Calculations on MgTi5 (space group P-6m2) with r2SCAN yield a volume of 18 Å³/atom.

With r2SCAN, we obtain for Sc8P4Se3 (space group C2/m) a volume of 20 Å³/atom.

Calculations on orthorhombic BaTeSe<sub>3</sub> (space group Pnma) with r2SCAN+rVV10 yield a volume of 31 Å³/atom.

Calculations on orthorhombic LaYRhCu (space group Amm2) with r2SCAN yield a volume of 23 Å³/atom.

Calculations on orthorhombic MnFe(PO<sub>4</sub>)<sub>2</sub> (space group Pmc2<sub>1</sub>) with r2SCAN+U yield a volume of 11 Å³/atom.

Calculations on tetragonal Ca<sub>5</sub>Ag<sub>4</sub>Ga (space group P4/mmm) with r2SCAN yield a volume of 25 Å³/atom.

Calculations on monoclinic CsCuPo (space group C2/m) with r2SCAN+rVV10 yield a volume of 36 Å³/atom.

With r2SCAN+rVV10, we obtain for C12H12AgN5O5S (space group P-1) a volume of 10 Å³/atom.

Calculations on K2SbF5 (space group P21/c) with r2SCAN yield a volume of 17 Å³/atom. Experiment gives K2SbF5 (P21/c) a volume of 17.16 Å³/atom (diffraction).

With r2SCAN, we obtain for LaYMn2Si2C (space group Cm) a volume of 18 Å³/atom.

Calculations on hexagonal K<sub>3</sub>Se<sub>2</sub>S (space group P-62m) with r2SCAN+rVV10 yield a volume of 32 Å³/atom.

With r2SCAN, we obtain for rhombohedral Na<sub>2</sub>ScReO<sub>6</sub> (space group R-3) a volume of 12 Å³/atom.